At the r2SCAN+rVV10 level, RuNi4 [I4/m] shows an electronic density of states near the Fermi level (within about 0.4 eV) of 1.473 states/eV per atom.
According to r²SCAN, a Mn atom occupying an Al lattice site in Heusler AlRu2Nb (site fraction 1/8) has an electronic density of states near the Fermi level (within about 0.4 eV) of 0.245 states/eV per atom, a spin polarization near the Fermi level of 24.67 %, a net spin magnetic moment per cell of 4.516 μB and a maximum atom-resolved spin moment of 3.994 μB.
According to r²SCAN, a Cd atom occupying a Nb lattice site in Nb2C [P-3m1, no. 164] (site fraction 1/18) has a ΔE_sub of 2.84 eV.
According to r2SCAN+rVV10, a (110)-oriented surface of Fe4MoHf5 [P4/mmm, no. 123] (4.4 Å slab) (remark: doubtful: it includes the strain energy of another functional's geometry) has a γ_surf of 2.60 J/m2.
At the r2SCAN+rVV10 level, a (10-10)-oriented surface of NiCo2Si3 [P-3m1, no. 164] (13.5 Å slab) shows a γ_surf of 1.57 J/m2.
According to PBEsol, As substituting for In in In [I4/mmm] (1 in 32) has a ΔE_sub of 0.34 eV.
According to r2SCAN+rVV10, a neutral Rh vacancy (site 2 of 2) in Rh6MnNb [P4/mmm, no. 123] (32-site supercell, all Δμ = 0 relative to the elemental phases) (remark: doubtful: it includes the strain energy of another functional's geometry) has a formation energy of 2.57 eV.
At the HSE06 level, NiMn2PdPt2Fe2 [C2/m, no. 12] shows an electronic density of states near the Fermi level (within about 0.4 eV) of 0.291 states/eV per atom, a spin polarization near the Fermi level of -29.33 % and a maximum atom-resolved spin moment of 4.116 μB.
According to MACE-MPA-0 (machine-learned potential), Zr6VSb2 [P-62m] has a shear modulus (VRH average) of 49.85 GPa, an isotropic Young's modulus in the Voigt–Reuss–Hill (VRH) scheme of 129.0 GPa, an elastic stiffness c11 of 163.8 GPa, an elastic stiffness c12 of 77.19 GPa, an elastic stiffness c13 of 78.45 GPa and an elastic stiffness c33 of 143.3 GPa.
According to rev-vdW-DF2+SOC, a 2D sheet of CoMn2O6 [P-31m, no. 162] (1L) (remark: doubtful: the run may have ended in a false, metastable or unconverged electronic or spin state) has a total magnetic moment per atom of 0.56 μB/atom.
According to HSE06, a vanadium atom occupying a Sn lattice site in SnTiBa2O6 [Fm-3m, no. 225] (site fraction 1/4) has a computed HOMO-LUMO gap of 2.764 eV, a net spin magnetic moment per cell of 1 μB and a maximum atom-resolved spin moment of 0.948 μB.
At the PBEsol level, IrRuMo4W2 [Pmmm, no. 47] shows a Debye characteristic temperature from elastic data of 397.4 K.
At the LDA level, the (11-20) surface of NiAs-type CoSb [P63/mmc] (7.6 Å film) shows an electronic density of states near the Fermi level (within about 0.4 eV) of 1.291 states/eV per atom.
At the r²SCAN level, YSc4Pd5 [P4/mmm] shows an enthalpy of formation of -0.92 eV/atom.
According to MACE-MPA-0 (machine-learned potential), NiRh2Ta [I4/mmm, no. 139] has a lowest Γ-point phonon frequency excluding acoustic modes (imaginary reported as negative) of 108.4 cm⁻¹.
At the PBEsol level, Al4CdSb3AsSe [Pm, no. 6] shows an onset of the high-absorption region (α ≥ 10/μm) of 2.115 eV, a reflectivity at 589 nm of 38.25 %, a real refractive index (589 nm) of 4.191, a k at 589 nm of 0.452, a real refractive index (193 nm) of 0.934 and a k at 193 nm of 2.200.
At the LDA level, a neutral V-on-Ru antisite in VRu4Ge3 [I4/mmm] (32-atom cell, from the pure elements) (remark: doubtful: it includes the strain energy of another functional's geometry) shows a formation energy of -0.19 eV.
At the PBEsol level, the neutral Pd self-interstitial in Au10Pd2Ca [P-1, no. 2] (26-site supercell, all Δμ = 0 relative to the elemental phases) shows a formation energy of 0.87 eV.
According to PBEsol, a neutral Al vacancy in Al2PdPt2Zr3Mg [Cm, no. 8] (27-atom simulation cell) has an electronic density of states near the Fermi level (within about 0.4 eV) of 0.629 states/eV per atom.
According to r²SCAN, a Cd atom occupying an Au lattice site in Cu2AuSbS4 [I-42m, no. 121] (site fraction 1/4) has a computed maximum bandgap in the neighbourhood of the Fermi energy of 0.810 eV and a computed HOMO-LUMO gap of 0.000 eV.
According to HSE06, a (10-10)-oriented surface of Pd6Ge2Sb [P-62m, no. 189] (18.5 Å slab) has an electron work function of 4.56 eV.
At the r2SCAN-L level, Fe2Pd2Ni3Pt3 [P1] (remark: doubtful: it includes the strain energy of another functional's geometry) shows an enthalpy of formation of -0.11 eV/atom.
According to HSE06, TaHf7C6N2 [Cm, no. 8] has an electronic density of states near the Fermi level (within about 0.4 eV) of 0.174 states/eV per atom.
According to HSE06, a (311)-oriented surface of antifluorite Li2O (13.8 Å slab) has a computed bandgap of 3.95 eV. Experimentally, bulk Li2O (Fm-3m) has an optical gap of 6.6 eV (optical absorption).